At the GGA-PBEsol level, BeO (space group P42/mnm) (+1% biaxial strain in the (001) plane) shows a static k value of 7.0. Experiment gives unstrained BeO (P63mc) a static permittivity of 6.7 (ceramic).

According to GGA-PBEsol, Rb2CaMgSb2 (space group P-4m2) (remark: doubtful) has a static k value of 11.9.

According to GGA-PBEsol, B1 silver(I) chloride has a static k value of 12.2. Experiment gives it a static permittivity of 11.2 (298 K).

At the GGA-PBEsol level, K5AgO2Te (space group P4/mmm) shows a static k value of 7.4.

At the GGA-PBEsol level, MgCdZn2O4 (space group Pm) (remark: doubtful: the k-mesh, or the interpolation on it, may be too coarse) shows a static k value of 9.8.

At the GGA-PBEsol level, wurtzite aluminum arsenide (ε_[0001] = -1%, uniaxial) shows a static k value of 11.5. In the lab, unstrained AlAs (F-43m) shows a static permittivity of 10.06 (300 K, derived from the measured refractive index).

According to r²SCAN, HfSiO4 (space group F-43m) (+2.4% uniaxial strain along [110], other dimensions held) has a static k value of 3.8. In experiments on unstrained HfSiO4 (I41/amd), the static permittivity is 9.71 (powder, LCR meter at 1 MHz).

According to GGA-PBEsol, willemite-II silicon nitride (under biaxial strain of +1.5% in the (001) plane, other dimensions fixed) has a static k value of 9.6. When unstrained Si3N4 (amorphous) is measured, the static permittivity is 7 (low-frequency).

According to r²SCAN+D3(BJ), C6H4IN3 (space group Fdd2) has a static k value of 5.0.

At the r²SCAN level, alpha-yttrium pyrosilicate (space group P-1) (ε_[001] = +1%, uniaxial) shows a static k value of 13.3.

According to GGA-PBEsol, K2Al2S3Te (space group C2) has a static k value of 8.8.

According to GGA-PBEsol, In3Ga2AlP6 (space group Pm) (remark: doubtful) has a static k value of 13.2.

According to r²SCAN, NaBeAs (space group P63/mmc) (+2% biaxial strain in the (10-10) plane, other dimensions held) has a static k value of 11.5.

According to r²SCAN, C12H30I4N2 (space group C2/m) (at 1.5 GPa) has a static k value of 7.0.

According to GGA-PBEsol, BaSrO2 (space group P-6m2) (ε_[11-20] = +2%, uniaxial) has a static k value of 19.2.

At the SG4 level, Mg2SnS4 (space group I-42m) shows a static k value of 7.4.

According to GGA-PBEsol, Sr5Bi2OTe (space group P4/mmm) (remark: doubtful) has a static k value of 27.1.

At the GGA-PBEsol level, AgHS (space group Pmc21) (remark: doubtful) shows a static k value of 9.9.

At the r²SCAN level, Mg2CdZnO4 (space group P3m1) (+1.2% biaxial strain in the (0001) plane) (remark: doubtful) shows a static k value of 7.9.

At the GGA-PBEsol level, Mg3TeSe2 (space group Immm) (remark: doubtful) shows a static k value of 22.5.

According to GGA-PBEsol, UCdO4 (space group R-3m) has a static k value of 24.1.

According to GGA-PBEsol, Sn3Si2GeN8 (space group Cm) (pressurized to 5 GPa) (remark: doubtful) has a static k value of 18.7.

At the GGA-PBEsol level, Sr2CuO2I (space group R-3m) shows a static k value of 8.1.

At the r²SCAN level, Ba2MgUO6 (space group Fm-3m) shows a static k value of 18.3.